Simulation summary

## rhombohedral Sn$_{3}$Si$_{5}$ (R3m)
SevenNet-0 (machine-learned potential) results
bulk elastic modulus: 59 GPa

## TaW2 (I4/mmm)
PET-OMAD-S (machine-learned potential) results
bulk elastic modulus: 251 GPa

## InAl2As3 (P3m1), on the lattice of GaAl2As3
DFT-PBEsol results
bulk elastic modulus: 90 GPa

## monoclinic Lu$_{2}$Si$_{2}$O$_{7}$ (C2/m)
DFT-PBEsol results
bulk elastic modulus: 154 GPa

## zinc-blende SiGe (F-43m)
DFT-r2SCAN results
bulk elastic modulus: 86 GPa

## tetragonal MgAs$_{2}$O$_{6}$ (P$\bar{4}$2$_{1}$m)
MACE-MPA-0 (machine-learned potential) results
bulk elastic modulus: 141 GPa

## TiBi2AlO6 (R3)
MACE-MPA-0 (machine-learned potential) results
bulk elastic modulus: 114 GPa

## sperrylite (PtAs$_{2}$)
MACE-MPA-0 (machine-learned potential) results
bulk elastic modulus: 141 GPa
expt.: bulk modulus 224 GPa (cubic pyrite, powder, synchrotron X-ray diffraction in diamond anvil cell)